Relaxed structures from a DFT study of interstitial Cl in GeSe2 (I-42d)

They can include metastable forms and reference structures, such as a clean host or a free molecule. Learned potentials proposed many of the starting structures, and made any amorphous part.

A periodic cell (ClGe32Se64, charge -3), relaxed in r2SCAN+rVV10:
97
Lattice="0 -11.5864 -9.6418 -11.5864 0 -9.6418 11.5864 0 -9.6418" pbc="T T T"
Ge -0.034 -8.716 -26.48
Se -1.605 -10.101 -25.448
Ge -2.872 -8.643 -24.008
Ge 2.78 -8.836 -23.877
Se -1.645 -6.726 -23.215
Se -4.435 -10.047 -22.921
Se 1.57 -10.42 -22.61
Cl -1.208 -9.6 -22.17
Ge 2.836 -5.771 -21.669
Ge -2.928 -11.304 -21.548
Se 4.524 -10.255 -20.527
Se -4.346 -7.163 -20.469
Se 1.355 -7.189 -20.492
Se -1.519 -4.256 -20.492
Se -7.393 -10.082 -20.43
Se -2.319 -10.579 -19.413
Ge -5.866 -11.563 -19.349
Ge 11.561 -11.554 -19.275
Ge -0.097 -5.739 -19.3
Ge -5.832 -5.77 -19.211
Se 1.445 -10.144 -18.21
Se 4.361 -7.303 -18.185
Se -10.159 -10.114 -18.08
Se -4.576 -9.925 -18.145
Se 1.387 -4.29 -18.123
Se 7.289 -10.148 -17.99
Se -1.467 -7.178 -18.046
Se -4.333 -4.347 -18.015
Se -1.434 -1.403 -18.017
Se -7.418 -6.983 -17.924
Ge 0.044 -8.743 -17.03
Ge 5.8 -8.671 -16.874
Ge -6.076 -8.616 -16.816
Ge 0.016 -2.856 -16.825
Ge -5.686 -2.875 -16.729
Se -1.495 -10.118 -15.808
Se 4.369 -4.355 -15.839
Se 4.305 -10.11 -15.719
Se 1.387 -7.251 -15.71
Se 7.233 -7.234 -15.706
Se -7.38 -10.131 -15.559
Se -4.483 -7.249 -15.61
Se -1.436 -4.241 -15.567
Se 1.491 -1.45 -15.631
Se -10.229 -7.366 -15.469
Se -7.178 -4.289 -15.535
Se -4.268 -1.419 -15.506
Ge -2.928 -8.695 -14.566
Ge 2.871 -8.653 -14.53
Ge 3.01 -2.921 -14.531
Ge -2.785 -2.78 -14.248
Se 4.576 -1.524 -13.468
Se -4.327 -10.139 -13.289
Se 1.414 -10.113 -13.344
Se -1.454 -7.279 -13.337
Se 4.356 -7.256 -13.304
Se 1.549 -4.362 -13.347
Se -10.152 -4.317 -13.267
Se 7.155 -4.07 -13.253
Se -7.343 -7.275 -13.187
Se -4.244 -4.333 -13.189
Se -7.303 -1.422 -13.196
Se -1.421 -1.321 -13.003
Ge 2.832 -11.516 -12.068
Ge 2.955 -5.786 -12.085
Ge 8.53 -5.609 -12.078
Ge -2.814 -5.828 -12.042
Ge 3.176 -0.296 -11.984
Se -4.619 -1.366 -11.085
Se -1.469 -10.129 -10.856
Se -4.315 -7.251 -10.879
Se 1.463 -7.231 -10.944
Se -7.237 -4.361 -10.868
Se 4.379 -4.333 -10.857
Se -10.198 -1.396 -10.875
Se -1.376 -4.367 -10.837
Se 7.339 -1.456 -10.805
Se 2.035 -1.753 -10.63
Ge 0.111 -0.003 -10.195
Ge -5.779 -5.817 -9.683
Ge 0.091 -5.805 -9.637
Ge 5.904 -0.024 -9.57
Se -4.337 -4.32 -8.553
Se -1.231 -1.457 -8.646
Se -1.387 -7.242 -8.469
Se 4.472 -1.488 -8.355
Se -7.275 -1.396 -8.419
Se 1.566 -4.54 -8.309
Ge 0.075 -2.894 -7.39
Ge -5.772 -2.871 -7.349
Se -4.251 -1.431 -6.237
Se 1.509 -1.456 -6.13
Se -1.348 -4.296 -6.05
Ge -2.865 -2.864 -4.94
Ge 2.869 -2.836 -4.814
Se -1.449 -1.392 -3.716
Ge -2.885 -0.001 -2.449

A periodic cell (ClGe32Se64, charge -2, atomic moments summing to 0.7 μB), relaxed in r2SCAN+rVV10:
97
Lattice="0 -11.5864 -9.6418 -11.5864 0 -9.6418 11.5864 0 -9.6418" pbc="T T T"
Se -1.488 -10.013 -25.467
Se 1.42 -10.033 -22.971
Se -1.463 -7.23 -22.966
Se -4.327 -10.119 -22.862
Ge 2.951 -11.409 -21.768
Ge 2.838 -5.786 -21.724
Se -1.414 -10.137 -20.512
Se 4.344 -10.004 -20.457
Se -4.342 -7.184 -20.525
Se 1.38 -7.237 -20.544
Se -1.439 -4.36 -20.511
Se -7.279 -10.181 -20.443
Ge 5.736 -11.551 -19.316
Ge 0.111 -11.541 -19.345
Ge 5.636 -5.944 -19.288
Ge -0.01 -5.801 -19.269
Se 1.529 -10.03 -18.207
Se -10.287 -10.143 -18.108
Se -4.362 -10.12 -18.067
Se -1.443 -7.253 -18.066
Se -7.151 -7.144 -18.095
Se -4.329 -4.248 -18.121
Se -1.53 -1.525 -18.11
Se 7.169 -10.175 -18.033
Se 1.396 -4.359 -18.026
Se 4.194 -7.242 -17.901
Ge -0.025 -8.788 -16.921
Ge 5.71 -8.719 -16.861
Ge -5.739 -8.597 -16.871
Ge 5.68 -2.984 -16.852
Ge -0.057 -2.892 -16.828
Se -10.209 -7.153 -15.851
Se -7.308 -10.013 -15.8
Se -1.55 -10.16 -15.745
Se 1.422 -7.395 -15.676
Se 7.201 -7.271 -15.703
Se -7.199 -4.307 -15.652
Se 1.367 -1.399 -15.715
Se 4.354 -10.235 -15.646
Se -4.331 -7.194 -15.613
Se -1.442 -4.344 -15.567
Se -4.322 -1.481 -15.631
Se 4.221 -4.248 -15.52
Ge -8.786 -8.588 -14.599
Ge 2.884 -8.815 -14.46
Ge 8.656 -8.684 -14.496
Ge -2.849 -8.646 -14.432
Ge -8.665 -2.884 -14.444
Ge -2.973 -2.983 -14.334
Ge 2.785 -2.741 -14.23
Se -4.38 -10.165 -13.387
Se 1.392 -5.045 -13.433
Se 4.414 -1.104 -13.431
Se 4.416 -7.403 -13.326
Se -7.327 -7.21 -13.349
Se 7.255 -4.35 -13.307
Se -10.155 -4.34 -13.32
Se -1.504 -1.381 -13.325
Se 1.425 -10.172 -13.191
Se -7.244 -1.483 -13.16
Se -1.511 -7.295 -13.148
Se -4.288 -4.423 -13.101
Ge -2.978 -11.571 -12.113
Ge 8.712 -5.778 -12.101
Ge 3.016 -6.046 -12.01
Ge -8.725 -0.047 -11.998
Ge -2.897 -0.003 -12.014
Se -0.19 -4.245 -11.718
Ge -2.84 -5.862 -11.56
Se -4.792 -7.4 -11.027
Se 4.346 -4.359 -10.992
Se 1.512 -1.378 -11.006
Se -1.509 -10.163 -10.891
Se 7.183 -1.412 -10.873
Se -7.388 -4.394 -10.762
Se -10.203 -1.474 -10.818
Se -4.342 -1.428 -10.782
Se 1.745 -7.375 -10.557
Ge 0.294 -5.645 -9.82
Cl -1.73 -3.636 -9.824
Ge 5.836 -5.695 -9.687
Ge 11.47 -0.042 -9.659
Ge -5.811 -0.008 -9.59
Se -1.422 -6.992 -8.778
Se -4.519 -4.447 -8.452
Se 4.327 -1.478 -8.502
Se 1.551 -4.221 -8.37
Se -7.275 -1.433 -8.391
Se -1.278 -1.041 -8.145
Ge -0.121 -8.524 -7.44
Ge 0.023 -2.821 -7.247
Ge 5.798 -2.847 -7.228
Se -1.437 -4.294 -6.088
Se -4.376 -1.514 -6.115
Se 1.466 -1.433 -5.952
Ge -2.909 -2.897 -4.88
Se -1.511 -1.447 -3.637

A periodic cell (ClGe32Se64, charge -2, atomic moments summing to 0.7 μB), relaxed in r2SCAN+rVV10:
97
Lattice="0 -11.5864 -9.6418 -11.5864 0 -9.6418 11.5864 0 -9.6418" pbc="T T T"
Se -1.524 -10.255 -25.207
Se 1.406 -10.067 -23.058
Se -1.503 -7.295 -22.911
Se -4.373 -10.176 -22.836
Ge 2.825 -11.514 -21.827
Ge -8.55 -11.576 -21.704
Ge 8.558 -11.507 -21.446
Se -1.442 -10.134 -20.558
Se 1.447 -7.227 -20.556
Se 4.268 -10.144 -20.546
Se -4.348 -7.194 -20.51
Se -1.444 -4.363 -20.531
Se -7.208 -10.117 -20.426
Ge 0.005 -11.544 -19.329
Ge -0.006 -5.814 -19.331
Ge 5.809 -5.792 -19.265
Ge -5.743 -11.561 -19.242
Se 7.19 -10.237 -18.24
Se -1.405 -1.425 -18.229
Se -4.312 -10.086 -18.064
Se 1.443 -10.075 -18.148
Se 4.362 -7.28 -18.117
Se -7.223 -7.205 -18.119
Se -1.434 -7.243 -18.098
Se -4.38 -4.325 -18.09
Se 1.402 -4.343 -18.117
Se -10.015 -10.356 -17.751
Ge 11.388 -8.87 -16.993
Ge 5.76 -8.821 -16.965
Ge 0.005 -8.687 -16.873
Ge -5.74 -8.591 -16.894
Ge -0.075 -2.919 -16.924
Cl 9.713 -7.017 -16.81
Se -10.287 -7.275 -15.912
Se 4.239 -10.219 -15.822
Se -7.183 -10.027 -15.68
Se 1.455 -7.252 -15.668
Se -4.264 -7.178 -15.698
Se -1.515 -4.344 -15.714
Se 4.35 -4.336 -15.688
Se 1.391 -1.523 -15.702
Se -4.317 -1.441 -15.74
Se -1.434 -10.096 -15.629
Se -7.2 -4.299 -15.614
Se 6.899 -7.417 -15.467
Ge -8.775 -8.595 -14.636
Ge 2.993 -8.667 -14.533
Ge 8.621 -8.741 -14.477
Ge 2.837 -2.951 -14.488
Ge -2.94 -2.902 -14.469
Ge -2.9 -8.654 -14.416
Se -7.31 -7.218 -13.359
Se 4.382 -7.157 -13.365
Se 7.325 -4.324 -13.364
Se 4.253 -1.398 -13.389
Se -4.372 -10.087 -13.286
Se 1.61 -10.142 -13.306
Se -4.317 -4.382 -13.257
Se -10.1 -4.3 -13.277
Se -1.48 -1.489 -13.256
Se -1.444 -7.245 -13.191
Se 1.432 -4.353 -13.228
Se -7.126 -1.47 -13.231
Ge -8.68 -5.766 -12.085
Ge 2.885 -5.836 -12.051
Ge 8.691 -5.791 -12.103
Ge -2.808 -5.716 -11.959
Ge -2.904 -0.028 -12.046
Se -0.723 -10.054 -11.023
Se 4.397 -4.321 -10.98
Se 6.927 -1.557 -11.014
Se -4.403 -7.183 -10.935
Se -9.982 -1.489 -10.912
Se 1.433 -1.38 -10.946
Se 1.537 -7.185 -10.787
Se -7.255 -4.358 -10.81
Se -1.352 -4.382 -10.765
Se -4.295 -1.449 -10.755
Ge 5.777 -5.738 -9.697
Ge 5.641 -0.097 -9.712
Ge -11.287 -0.075 -9.556
Se -1.518 -8.544 -9.374
Ge 0.064 -5.859 -9.24
Se 1.615 -3.937 -8.632
Se -4.324 -4.37 -8.398
Se 4.226 -1.486 -8.412
Se -7.177 -1.436 -8.404
Se -1.379 -1.33 -8.374
Ge 5.765 -2.871 -7.256
Ge 0.173 -2.756 -7.256
Ge -5.746 -2.897 -7.202
Se -1.326 -4.155 -6.029
Se -4.344 -1.419 -5.996
Se 1.473 -1.319 -5.874
Ge -2.794 -2.774 -4.797
Ge 2.942 -2.827 -4.807
Se -1.519 -1.321 -3.469

A periodic cell (ClGe16Se32, charge -2, atomic moments summing to 0.6 μB), relaxed in r2SCAN+rVV10 with forces of up to 0.11 eV/Å left:
49
Lattice="-11.5864 0 0 0 -11.5864 0 -5.7932 -5.7932 9.6418" pbc="T T T"
Ge -5.91 -6.019 0.101
Ge -11.539 -5.841 0.125
Se -1.188 -1.367 1.051
Se -4.612 -10.293 1.159
Se -10.047 -10.162 1.188
Se -4.49 -4.455 1.211
Se -10.025 -4.356 1.221
Se -7.377 -7.382 1.32
Se -1.387 -7.292 1.338
Se -7.317 -1.484 1.296
Ge -11.38 -2.749 2.34
Ge -5.838 -2.916 2.411
Ge -11.59 -8.853 2.483
Ge -5.943 -8.903 2.487
Se -4.287 -13.002 3.392
Se -12.969 -4.172 3.379
Se -13.047 -10.245 3.64
Se -4.454 -7.496 3.616
Se -10.03 -12.982 3.726
Se -7.401 -10.334 3.726
Se -10.164 -7.398 3.72
Se -7.202 -4.33 3.741
Ge -2.874 -2.823 4.674
Ge -8.679 -14.5 4.93
Ge -14.489 -8.762 5.02
Ge -8.727 -8.812 4.95
Se -13.42 -6.455 4.977
Se -13.047 -13.056 5.992
Se -4.496 -10.468 6.04
Se -7.231 -7.305 6.007
Se -10.112 -4.452 6.048
Se -4.347 -4.042 6.023
Se -7.284 -13.031 6.164
Se -10.173 -10.139 6.293
Ge -14.376 -5.63 6.955
Ge -14.62 -11.797 7.259
Ge -8.566 -5.796 7.266
Ge -8.738 -11.632 7.426
Cl -12.403 -7.59 7.639
Se -7.046 -15.836 8.249
Se -15.781 -7.145 8.184
Se -12.985 -15.934 8.389
Se -13.124 -10.425 8.48
Se -16.019 -13.195 8.574
Se -10.108 -13.172 8.601
Se -7.26 -10.204 8.613
Se -9.566 -7.147 8.888
Ge -11.706 -6.084 9.39
Ge -17.193 -5.716 9.437

A periodic cell (ClGe32Se64, charge -2, atomic moments summing to 0.6 μB), relaxed in r2SCAN+rVV10:
97
Lattice="0 -11.5864 -9.6418 -11.5864 0 -9.6418 11.5864 0 -9.6418" pbc="T T T"
Ge 0.001 -8.726 -26.424
Se -1.421 -10.127 -25.22
Ge -2.855 -8.763 -23.753
Se -4.536 -10.527 -23.01
Se 1.492 -10.053 -22.884
Ge 2.904 -11.544 -21.708
Cl -0.831 -7.616 -20.995
Se -1.728 -10.323 -20.656
Se -4.228 -7.206 -20.701
Se 4.352 -10.145 -20.456
Se -1.394 -4.296 -20.463
Se -7.266 -10.228 -20.429
Se 2.049 -7.067 -20.112
Ge -0.062 -6.006 -19.476
Ge -0.105 -11.531 -19.434
Ge 5.821 -5.82 -19.192
Ge 0.012 -0.012 -19.236
Se -4.342 -10.152 -18.156
Se 1.327 -10.061 -18.237
Se -7.159 -7.249 -18.164
Se -4.337 -4.397 -18.193
Se -10.141 -10.117 -18.072
Se 1.363 -4.384 -18.15
Se 7.241 -10.218 -17.995
Se 4.408 -7.335 -18.032
Se -1.446 -1.421 -18.029
Se -1.464 -7.088 -17.824
Ge -5.762 -8.711 -16.921
Ge -0.059 -8.686 -16.883
Ge 0.006 -2.954 -16.92
Ge 5.82 -8.763 -16.752
Ge 5.78 -2.919 -16.798
Se 4.222 -10.235 -15.754
Se -1.491 -4.404 -15.771
Se -7.225 -10.081 -15.655
Se -4.306 -7.28 -15.712
Se 1.449 -7.321 -15.656
Se -10.057 -7.233 -15.723
Se -7.268 -4.377 -15.726
Se -4.393 -1.568 -15.721
Se -1.443 -10.158 -15.643
Se 4.337 -4.35 -15.587
Se 1.35 -1.485 -15.596
Se 7.253 -7.421 -15.515
Ge 2.886 -8.776 -14.47
Ge -2.876 -8.7 -14.451
Ge -2.923 -3.016 -14.534
Ge -8.632 -8.605 -14.428
Ge 2.849 -2.904 -14.449
Se 9.889 -6.499 -14.074
Se 4.322 -7.317 -13.26
Se -7.148 -7.162 -13.274
Se -4.358 -4.425 -13.277
Se 4.306 -1.455 -13.253
Se 1.452 -10.163 -13.185
Se -4.325 -10.112 -13.221
Se -1.451 -7.247 -13.235
Se -10.078 -4.361 -13.243
Se 1.434 -4.38 -13.242
Se 7.214 -4.085 -13.161
Se -1.555 -1.625 -13.232
Se -7.23 -1.48 -13.242
Ge 8.776 -5.62 -12.199
Ge 2.871 -5.859 -12.075
Ge -3.138 -0.288 -12.086
Ge -2.863 -11.558 -12.03
Ge -2.91 -5.822 -12.02
Ge -8.508 -5.662 -12.008
Ge -8.701 -0.062 -12.021
Se 4.351 -4.417 -10.915
Se -6.969 -4.253 -10.872
Se 1.423 -1.386 -10.902
Se 7.243 -1.419 -10.881
Se -1.432 -10.139 -10.793
Se -4.3 -7.258 -10.752
Se 1.427 -7.248 -10.801
Se -1.462 -4.37 -10.828
Se -10.162 -1.486 -10.818
Se -4.482 -1.677 -10.718
Ge 5.872 -5.864 -9.804
Ge -0.012 -5.789 -9.592
Ge -5.823 -0.091 -9.594
Ge 5.822 0 -9.632
Se 1.448 -4.281 -8.487
Se 4.364 -1.516 -8.532
Se -1.432 -1.379 -8.493
Se -1.416 -7.212 -8.324
Se -4.345 -4.429 -8.254
Se -7.274 -1.464 -8.319
Ge 5.784 -2.989 -7.328
Ge 0.054 -2.754 -7.284
Se -1.387 -4.194 -6.06
Se -4.343 -1.403 -6.071
Se 1.567 -1.383 -6.071
Ge 2.919 -2.903 -4.846
Ge -2.901 -2.805 -4.821
Se -1.423 -1.386 -3.63

A periodic cell (ClGe16Se32, charge -1), relaxed in r2SCAN+rVV10:
49
Lattice="-11.5864 0 0 0 -11.5864 0 -5.7932 -5.7932 9.6418" pbc="T T T"
Ge -5.875 -6.045 0.146
Ge -11.521 -5.786 0.068
Se -4.641 -10.301 1.13
Se -1.197 -1.376 1.129
Se -10.017 -10.117 1.196
Se -10.011 -4.348 1.215
Se -7.44 -7.395 1.264
Se -1.358 -7.265 1.268
Se -4.473 -4.472 1.277
Se -7.325 -1.487 1.342
Ge -6.045 -8.95 2.403
Ge -11.538 -8.777 2.433
Ge -11.387 -2.793 2.376
Ge -5.845 -2.921 2.45
Se -12.987 -4.201 3.413
Se -4.319 -13 3.479
Se -13.067 -10.221 3.532
Se -4.577 -7.475 3.498
Se -10.042 -13.013 3.741
Se -10.153 -7.365 3.741
Se -7.218 -4.352 3.749
Se -7.398 -10.331 3.777
Ge -2.968 -8.747 4.66
Ge -2.872 -2.832 4.699
Ge -8.68 -14.522 4.95
Ge -8.725 -8.792 4.981
Se -13.451 -6.675 5.036
Se -13.004 -13.048 5.972
Se -7.221 -7.292 6.037
Se -4.348 -4.117 5.993
Se -4.262 -10.141 6.096
Se -10.107 -4.442 6.113
Se -7.292 -13.05 6.177
Se -10.191 -10.14 6.279
Ge -14.443 -5.707 6.984
Ge -14.489 -11.727 7.243
Ge -8.559 -5.796 7.314
Ge -8.747 -11.629 7.413
Cl -12.4 -7.649 7.696
Se -12.987 -15.999 8.336
Se -7.059 -15.837 8.332
Se -15.827 -7.174 8.26
Se -16.033 -13.096 8.41
Se -10.09 -13.174 8.613
Se -13.061 -10.412 8.554
Se -7.245 -10.171 8.55
Se -9.564 -7.172 8.906
Ge -11.718 -6.14 9.393
Ge -17.204 -17.294 9.509

A periodic cell (ClGe32Se64, charge -1), relaxed in r2SCAN+rVV10:
97
Lattice="0 -11.5864 -9.6418 -11.5864 0 -9.6418 11.5864 0 -9.6418" pbc="T T T"
Ge -0.001 -8.717 -26.521
Se -1.443 -10.187 -25.346
Ge -2.917 -8.78 -24.139
Se -1.623 -6.923 -23.457
Se -4.348 -10.211 -22.883
Se 1.437 -10.08 -22.863
Cl -0.974 -7.788 -20.578
Se -4.32 -7.24 -20.569
Se -1.694 -10.471 -20.491
Se -7.25 -10.217 -20.481
Se 4.312 -10.169 -20.501
Se -1.409 -4.383 -20.545
Se 1.948 -7.1 -20.265
Ge -0.084 -6.015 -19.404
Ge 5.819 -5.799 -19.258
Ge -0.007 -0.025 -19.291
Se 1.317 -10.101 -18.212
Se -4.374 -4.376 -18.157
Se 1.383 -4.347 -18.222
Se -10.151 -10.152 -18.1
Se -4.365 -10.178 -18.124
Se 7.208 -10.181 -18.111
Se -7.216 -7.277 -18.129
Se 4.342 -7.286 -18.11
Se -1.451 -1.439 -18.077
Se -1.419 -6.97 -17.586
Ge 0.023 -2.945 -16.964
Ge 5.74 -8.761 -16.9
Ge -5.814 -8.748 -16.9
Ge -0.072 -8.728 -16.85
Ge 5.779 -2.933 -16.829
Se -1.477 -4.373 -15.78
Se 4.292 -10.229 -15.731
Se 1.468 -7.357 -15.666
Se 7.181 -7.38 -15.678
Se -10.132 -7.258 -15.699
Se -4.361 -7.316 -15.693
Se -7.269 -4.356 -15.734
Se 4.312 -4.367 -15.65
Se -4.391 -1.5 -15.722
Se -1.453 -10.201 -15.61
Se -7.279 -10.131 -15.649
Se 1.376 -1.489 -15.645
Ge -2.912 -2.963 -14.582
Ge 2.919 -8.768 -14.472
Ge -2.906 -8.73 -14.461
Ge 2.845 -2.926 -14.48
Ge 8.664 -2.891 -14.45
Ge -8.686 -8.649 -14.429
Se -1.468 -7.258 -13.283
Se -7.186 -7.188 -13.317
Se -4.339 -4.389 -13.332
Se 1.423 -4.406 -13.289
Se -7.266 -1.478 -13.287
Se -1.512 -1.545 -13.339
Se 4.284 -1.47 -13.275
Se 1.461 -10.176 -13.241
Se -4.352 -10.145 -13.233
Se 4.338 -7.314 -13.239
Se -10.075 -4.35 -13.239
Se 7.19 -4.247 -13.214
Ge 2.862 -5.859 -12.088
Ge -2.911 -5.815 -12.082
Ge 8.688 -5.755 -12.142
Ge -3.055 -0.289 -12.104
Ge 2.858 -0.004 -12.076
Ge 8.688 -0.01 -12.052
Ge -8.509 -5.666 -12.034
Ge -8.708 -0.054 -12.049
Se -1.446 -10.161 -10.855
Se 1.401 -7.263 -10.853
Se -1.48 -4.375 -10.856
Se 4.29 -4.405 -10.88
Se -6.991 -4.237 -10.906
Se -4.56 -1.647 -10.89
Se 1.444 -1.488 -10.884
Se 7.233 -1.459 -10.875
Se -4.321 -7.243 -10.825
Se -10.142 -1.485 -10.829
Ge 5.794 -5.838 -9.73
Ge -0.055 -0.104 -9.682
Ge 5.781 -0.025 -9.686
Ge -0.035 -5.812 -9.644
Ge -5.822 -0.082 -9.629
Se 1.411 -4.359 -8.454
Se 4.332 -1.489 -8.513
Se -1.458 -7.263 -8.422
Se -7.26 -1.476 -8.364
Se -1.469 -1.503 -8.425
Se -4.341 -4.409 -8.324
Ge 5.77 -2.933 -7.309
Ge -0.012 -2.905 -7.226
Se 1.463 -1.452 -6.079
Se -1.424 -4.333 -5.98
Se -4.353 -1.459 -6.036
Ge 2.889 -2.906 -4.871
Se -1.462 -1.451 -3.62

A periodic cell (ClGe16Se32, atomic moments summing to 0.7 μB), relaxed in r2SCAN+rVV10:
49
Lattice="-11.5864 0 0 0 -11.5864 0 -5.7932 -5.7932 9.6418" pbc="T T T"
Ge -11.576 -5.826 0.033
Ge -5.821 -0.069 0.061
Se -7.427 -7.228 1.125
Se -10.064 -10.159 1.246
Se -1.44 -7.296 1.202
Se -10.077 -4.422 1.22
Se -4.452 -4.413 1.212
Se -7.293 -1.533 1.206
Se -1.273 -1.428 1.249
Se -4.549 -10.079 1.283
Ge -11.601 -8.76 2.4
Ge -6.051 -8.66 2.412
Ge -5.857 -2.953 2.443
Ge -11.461 -2.933 2.43
Se -4.356 -13.071 3.549
Se -13.025 -4.339 3.533
Se -13.11 -10.198 3.551
Se -4.525 -7.272 3.563
Se -10.083 -13.117 3.736
Se -7.368 -10.168 3.669
Se -10.214 -7.329 3.674
Se -7.242 -4.409 3.697
Ge -3.092 -8.795 4.65
Ge -2.881 -2.905 4.753
Ge -8.82 -8.78 4.924
Ge -8.671 -2.989 4.948
Se -13.341 -7.005 5.455
Se -13.054 -13.033 5.97
Se -4.423 -10.187 6.01
Se -7.224 -13.134 6.144
Se -10.175 -10.354 6.063
Se -7.317 -7.375 6.101
Se -10.111 -4.473 6.126
Se -4.357 -4.222 6.054
Ge -14.53 -5.788 7.129
Ge -14.538 -11.646 7.185
Cl -11.365 -7.483 7.206
Ge -8.687 -11.675 7.316
Ge -8.58 -5.806 7.351
Se -7.02 -15.918 8.348
Se -13.008 -16.046 8.379
Se -16.005 -13.071 8.387
Se -13.103 -10.193 8.366
Se -15.882 -7.286 8.361
Se -10.163 -13.092 8.521
Se -7.273 -10.186 8.514
Se -9.566 -7.064 9.148
Ge -11.686 -11.628 9.617
Ge -17.245 -5.796 9.616

A periodic cell (ClGe32Se64, atomic moments summing to 0.7 μB), relaxed in r2SCAN+rVV10 with forces of up to 0.16 eV/Å left:
97
Lattice="0 -11.5864 -9.6418 -11.5864 0 -9.6418 11.5864 0 -9.6418" pbc="T T T"
Se -1.45 -10.166 -25.319
Ge 2.856 -8.697 -24.065
Se -1.771 -6.933 -23.436
Se 1.479 -10.27 -22.954
Se -4.413 -10.167 -22.882
Cl 0.25 -7.458 -21.76
Se -1.414 -4.386 -20.559
Se -7.264 -10.154 -20.497
Se 4.335 -10.202 -20.491
Se -1.51 -10.143 -20.547
Se -4.319 -7.248 -20.546
Se 2.003 -7.005 -19.852
Ge -5.822 -11.58 -19.271
Ge -0.027 -11.559 -19.348
Ge 11.561 -11.584 -19.287
Ge -5.776 -5.829 -19.306
Ge 0.004 -5.766 -19.229
Se -10.167 -10.151 -18.073
Se 7.203 -10.208 -18.103
Se -4.372 -10.117 -18.098
Se 1.406 -10.139 -18.111
Se -7.232 -7.25 -18.1
Se -1.457 -7.246 -18.084
Se 4.377 -7.181 -18.077
Se -4.35 -4.37 -18.096
Se -1.485 -1.41 -18.072
Se 1.388 -4.251 -18.025
Ge 5.726 -8.778 -16.942
Ge -5.809 -8.691 -16.864
Ge -0.031 -8.703 -16.884
Ge 11.578 -8.693 -16.869
Ge -5.812 -2.947 -16.883
Ge -0.038 -2.819 -16.837
Se 4.259 -10.198 -15.742
Se -1.481 -10.138 -15.682
Se 7.15 -7.359 -15.742
Se -10.139 -7.257 -15.678
Se -4.348 -7.253 -15.675
Se 1.44 -7.272 -15.699
Se -1.466 -4.305 -15.673
Se 4.329 -4.327 -15.694
Se -4.382 -1.487 -15.686
Se -7.262 -10.11 -15.648
Se -7.245 -4.374 -15.643
Se 1.407 -1.41 -15.592
Ge 8.568 -8.795 -14.552
Ge -2.907 -8.69 -14.459
Ge 2.884 -8.72 -14.499
Ge -2.929 -2.907 -14.466
Ge 2.879 -2.9 -14.474
Ge -8.687 -2.938 -14.421
Se 1.444 -10.134 -13.253
Se 4.329 -7.269 -13.304
Se -1.448 -7.245 -13.275
Se 1.454 -4.373 -13.279
Se 4.363 -1.523 -13.25
Se -1.507 -1.443 -13.266
Se -4.351 -10.125 -13.243
Se -7.25 -7.294 -13.204
Se -10.099 -4.413 -13.198
Se -4.338 -4.359 -13.244
Se 7.186 -4.208 -13.226
Se -7.261 -1.452 -13.244
Ge -2.905 -11.581 -12.056
Ge -2.871 -5.795 -12.056
Ge 2.899 -5.822 -12.083
Ge 8.616 -5.732 -12.115
Ge 2.921 -0.065 -12.075
Ge -8.549 -5.735 -11.973
Ge -2.956 -0.032 -12.046
Se -1.462 -10.138 -10.852
Se 4.372 -4.398 -10.887
Se -7.043 -4.259 -10.905
Se 7.243 -1.472 -10.886
Se 1.413 -1.448 -10.873
Se -4.305 -7.224 -10.822
Se 1.452 -7.236 -10.845
Se -1.435 -4.349 -10.849
Se -4.404 -1.461 -10.836
Se -10.162 -1.445 -10.844
Ge 5.782 -0.07 -9.667
Ge 0.015 -5.784 -9.639
Ge -5.717 -5.748 -9.626
Se 4.338 -1.51 -8.461
Se -1.423 -1.428 -8.462
Se -1.433 -7.231 -8.434
Se -4.307 -4.317 -8.377
Se 1.452 -4.332 -8.439
Se -7.251 -1.436 -8.412
Ge 0.017 -2.853 -7.258
Ge -5.794 -2.875 -7.22
Se -1.428 -4.281 -6.035
Se 1.473 -1.479 -5.993
Se -4.35 -1.419 -6.035
Ge -2.903 -2.855 -4.829
Se -1.452 -1.422 -3.626
Ge 2.87 -0.01 -2.408

A periodic cell (ClGe16Se32, charge -3), relaxed in r2SCAN+rVV10 with forces of up to 0.14 eV/Å left:
49
Lattice="-11.5864 0 0 0 -11.5864 0 -5.7932 -5.7932 9.6418" pbc="T T T"
Ge -5.936 -6.007 0.003
Ge -11.557 -5.892 0.174
Se -1.186 -1.333 1.01
Se -4.519 -4.421 1.086
Se -10.079 -10.198 1.214
Se -4.579 -10.244 1.169
Se -10.048 -4.355 1.21
Se -7.339 -7.364 1.302
Se -7.313 -1.416 1.339
Se -1.426 -7.305 1.407
Ge -11.393 -2.713 2.316
Ge -5.854 -2.935 2.362
Ge -5.866 -8.82 2.52
Ge -11.642 -8.888 2.552
Se -4.237 -13.061 3.293
Se -12.894 -4.199 3.371
Se -10.039 -12.976 3.739
Se -7.39 -10.273 3.668
Se -4.356 -7.48 3.698
Se -10.137 -7.394 3.671
Se -7.214 -4.327 3.709
Se -13.03 -10.191 3.842
Ge -2.86 -2.878 4.622
Ge -8.68 -14.493 4.937
Ge -8.707 -8.782 4.932
Se -13.336 -6.435 5.042
Ge -14.551 -8.745 5.352
Se -13.125 -13.095 6.003
Se -4.719 -10.742 5.972
Se -7.207 -7.293 5.999
Se -10.127 -4.483 6.006
Se -4.352 -4.051 5.989
Se -7.212 -12.982 6.074
Se -10.14 -10.129 6.271
Ge -14.356 -5.602 6.941
Ge -14.772 -11.87 7.237
Ge -8.56 -5.778 7.244
Ge -8.676 -11.623 7.377
Cl -12.347 -7.584 7.723
Se -15.77 -7.161 8.129
Se -7.027 -15.816 8.194
Se -13.021 -15.901 8.435
Se -13.201 -10.461 8.381
Se -10.1 -13.152 8.508
Se -16.007 -13.273 8.708
Se -7.278 -10.233 8.684
Se -9.531 -7.081 8.915
Ge -11.696 -6.034 9.411
Ge -17.175 -5.709 9.395
